First-principles data

| Compound | Space group | System | Functional | Remark | Result | experimental value |
|---|---|---|---|---|---|---|
| LaSbS | No. 59 | at the lattice parameters of LaAsS | r2SCAN | - | calculated VBM–CBM gap 0.0 eV | - |
| NiPtZr₂ | No. 11 | - | r2SCAN | - | mass per unit volume 10.10 g/cm3; mean nearest-neighbour distance 2.716 Å; a-axis lattice constant 5.395 Å; lattice parameter b 4.165 Å; lattice parameter c 6.727 Å; β (conventional cell) 108.5 ° | - |
| tetragonal SrSnO3 | I4/mcm | -3.6% uniaxial strain along [110] | HSE06 | - | mean atomic volume 13 Å^3/atom | unstrained SrSnO3 (Pnma): volume 13.13 Å³/atom (diffraction) |
| C2H2Cl4 | P21/c | - | LDA | doubtful | hole conductivity effective mass (directional harmonic mean) 3.023 m_e | - |
| NbTiHf₄N₆ | No. 156 | - | PET-OMat-S (machine-learned potential) | without LO-TO splitting | highest-frequency Γ mode without LO–TO splitting 540 cm^-1 | - |
| CCl₃F₃Ge | No. 12 | ε_[100] = +2%, uniaxial | rVV10 | - | mean atomic volume 21 Å^3/atom | - |
| Ga₄V₈BC₃ | No. 160 | ε_biax = -1.6% in the (0001) plane | PET-MAD-S 1.6 (machine-learned potential) | - | E_strained − E_unstrained 5.164 meV per atom; average of the two in-plane principal stresses (tension taken as positive) -4.388 GPa | - |
| ZrCa₂O₄ | No. 139 | - | PBEsol | - | lowest q = 0 optical phonon frequency ν_opt (minus sign if imaginary) -140.3 cm^-1; average high-frequency dielectric constant 4.301; isotropically averaged refractive index n(λ → ∞) 2.074; birefringence (ne − no) 0.060 | - |
| CoZr₄ | No. 72 | - | r2SCAN | - | a-axis lattice constant 5.963 Å; lattice parameter b 13.02 Å; lattice parameter c 5.313 Å; mass per unit volume 6.826 g/cm3; mean nearest-neighbour distance 2.685 Å | - |
| Ge₆Si₅C₃ | No. 8 | at 4 GPa | PBEsol | - | mean atomic volume 16 Å^3/atom | - |
| Zn₂Rh₃Sb | No. 164 | ε_[11-20] = -0.8%, uniaxial | mBEEF | - | calculated VBM–CBM gap 0.0 eV | - |
| PbF₂ | No. 129 | - | AFQMC | - | energy of cohesion 4.115 eV/atom | PbF2 (phase not stated): cohesive energy 3.51 eV per atom (heats of formation) |
| TaK₃SeTe₃ | No. 160 | ε_[0001] = -0.5%, uniaxial | PBEsol | - | effective mass of electrons 0.95 m_e | - |
| BiKSTe | No. 160 | - | LDA | - | calculated VBM–CBM gap 1.4 eV | - |
| CdEu₂AsSb | No. 36 | - | PBEsol | - | magnetic moment 2.8 Bohr magnetons per atom | - |
| AgCuAs₂O₄ | No. 1 | - | MACE-MPA-0 (machine-learned potential) | - | heat of formation -0.9 eV/atom | - |
| RuMo₂Ti₂ | No. 139 | ε_[100] = +2.4%, uniaxial | LDA | - | calculated VBM–CBM gap 0.0 eV | - |
| Hg₂SiTe₄ | No. 121 | - | vdW-DF2 | - | lowest q = 0 optical phonon frequency ν_opt (minus sign if imaginary) 29.75 cm^-1 | - |
| HfCdO₃ | No. 148 | - | HSE06 | doubtful: it includes the strain energy of another functional's geometry | heat of formation -2.7 eV/atom | - |
| VTe₃ | No. 63 | - | r2SCAN+D3(BJ) | - | DOS near EF (about ±0.2 eV) 0.448 states/eV per atom | - |
| wurtzite-stannite Cu₂MgSiS₄ | - | ε_biax = +1% in the (001) plane | HSE06 | - | calculated smallest valence-to-conduction band gap at the same k-point 3.045 eV | unstrained Cu2MgSiS4 (Pmn21): band gap 3.2 eV (powder, UV/Vis/NIR diffuse reflectance) |
| Al₆NiRhCo₄ | No. 44 | ε_[001] = -0.5%, uniaxial | PBEsol | - | DOS near EF (about ±0.4 eV) 0.515 states/eV per atom; spin polarization near EF 6.93 %; largest local magnetic moment (spin contribution) 0.220 Bohr magnetons; E_strained − E_unstrained 0.194 meV per atom; uniaxial normal stress (compression negative) -1.163 GPa | - |
| FeCrSrP₂ | No. 119 | - | MS-PBEl | - | magnetic moment 0.7 Bohr magnetons per atom | - |
| Al₅In₃PAs₇ | No. 6 | - | LDA | - | hole conductivity effective mass (directional harmonic mean) 0.157 m_e | - |